First-principles data

CaBiS2Cl (space group C2/m) by SevenNet-l3i5 (machine-learned potential) (remark: without LO-TO splitting) -> highest-frequency Γ mode without LO–TO splitting 286 cm-1
BaAg2S2 (space group I41/amd) by DFT-PBEsol (remark: without LO-TO splitting) -> highest-frequency Γ mode without LO–TO splitting 344 cm-1
ScZr₃ (space group P4/mmm, no. 123) by DFT-HSE06 (remark: without LO-TO splitting) -> highest-frequency Γ mode without LO–TO splitting 169 cm-1
CsK3Cl4 (space group Cmmm), +3% biaxial strain in the (010) plane by DFT-r2SCAN (remark: without LO-TO splitting) -> highest-frequency Γ mode without LO–TO splitting 165 cm-1
In₃GaP₃As (space group Amm2, no. 38), +2% biaxial strain parallel to (001) by DFT-PBEsol (remark: without LO-TO splitting) -> highest-frequency Γ mode without LO–TO splitting 323 cm-1
ordered PtS₁.₅Te₀.₅ (space group P3m1, no. 156) by HSE06+D3(BJ) (remark: doubtful: it relaxed to a cell whose proportions differ from the given one's by over 8%; without LO-TO splitting) -> highest-frequency Γ mode without LO–TO splitting 350 cm-1
RuO₄ (space group I4̄2m, no. 121), pressure: 6 GPa by DFT (LDA) (remark: without LO-TO splitting) -> highest-frequency Γ mode without LO–TO splitting 972 cm-1
CaY2SnO6 (space group R3) by DFT-PBEsol (remark: without LO-TO splitting) -> highest-frequency Γ mode without LO–TO splitting 584 cm-1
Mg₂ScSn (space group P4/mmm, no. 123) by CHGNet 0.3.0 (machine-learned potential) (remark: without LO-TO splitting) -> highest-frequency Γ mode without LO–TO splitting 128 cm-1
Ba₆InGaO₁₀ (space group I4̄2m, no. 121), +3% equibiaxial strain in (001), other strain components zero by DFT-r2SCAN (remark: without LO-TO splitting) -> highest-frequency Γ mode without LO–TO splitting 605 cm-1
CsKSbH (space group P3m1) by B1WC (remark: without LO-TO splitting) -> highest-frequency Γ mode without LO–TO splitting 1679 cm-1
Ni₆AgSb (space group P6̄m2, no. 187), in the Ni₆InSb lattice by DFT-PBEsol (remark: without LO-TO splitting) -> highest-frequency Γ mode without LO–TO splitting 262 cm-1
MgSc2CSb (space group P4/mmm) by DFT-PBEsol (remark: without LO-TO splitting) -> highest-frequency Γ mode without LO–TO splitting 602 cm-1
Hg₃NBr₃ (space group Pm, no. 6), in the Hg₃NI₃ lattice by DFT-r2SCAN (remark: without LO-TO splitting) -> highest-frequency Γ mode without LO–TO splitting 558 cm-1
CaO, -2% biaxial strain parallel to (110) by DFT-PBEsol (remark: without LO-TO splitting) -> highest-frequency Γ mode without LO–TO splitting 327 cm-1 [measured: unstrained CaO (Fm-3m): highest zone-centre phonon = 311 cm⁻¹]
LaTaAs2 (space group R-3m) by DFT-HSE06 (remark: without LO-TO splitting) -> highest-frequency Γ mode without LO–TO splitting 224 cm-1
Mg3ZnO4 (space group Imm2), at 12 GPa by DFT-PBEsol (remark: without LO-TO splitting) -> highest-frequency Γ mode without LO–TO splitting 606 cm-1
SiF₄ (space group I4̄3m, no. 217) by rVV10 (remark: without LO-TO splitting) -> highest-frequency Γ mode without LO–TO splitting 923 cm-1
infinite-layer SrCuO2 (space group P4/mmm) by PET-OMAD-S (machine-learned potential) (remark: without LO-TO splitting) -> highest-frequency Γ mode without LO–TO splitting 506 cm-1 [measured: SrCuO2 (Cmcm): highest zone-centre phonon = 580 cm⁻¹ (single crystal, polarized far-infrared reflectivity fit)]
Sr₄Ti₃O₁₀ (space group I4/mmm, no. 139), +1% equibiaxial strain in (001), other strain components zero by DFT-PBEsol (remark: without LO-TO splitting) -> highest-frequency Γ mode without LO–TO splitting 725 cm-1
CsK₂InCl₆ (space group R3, no. 146) by DFT-r2SCAN (remark: without LO-TO splitting) -> highest-frequency Γ mode without LO–TO splitting 266 cm-1
chalcopyrite ZnGeAs2 (space group I-42d), -3% uniaxial strain along [100] by SevenNet-0 (machine-learned potential) (remark: without LO-TO splitting) -> highest-frequency Γ mode without LO–TO splitting 227 cm-1 [measured: unstrained ZnGeAs2 (I-42d): highest zone-centre phonon = 276 cm⁻¹ (room-temperature micro-Raman)]
ordered CdS₀.₅Se₀.₅ (space group Pmc2₁, no. 26) by DFT-r2SCAN (remark: without LO-TO splitting) -> highest-frequency Γ mode without LO–TO splitting 272 cm-1
Ca₂AuPd (space group P4/mmm, no. 123) by PET-OMAD-S (machine-learned potential) (remark: without LO-TO splitting) -> highest-frequency Γ mode without LO–TO splitting 206 cm-1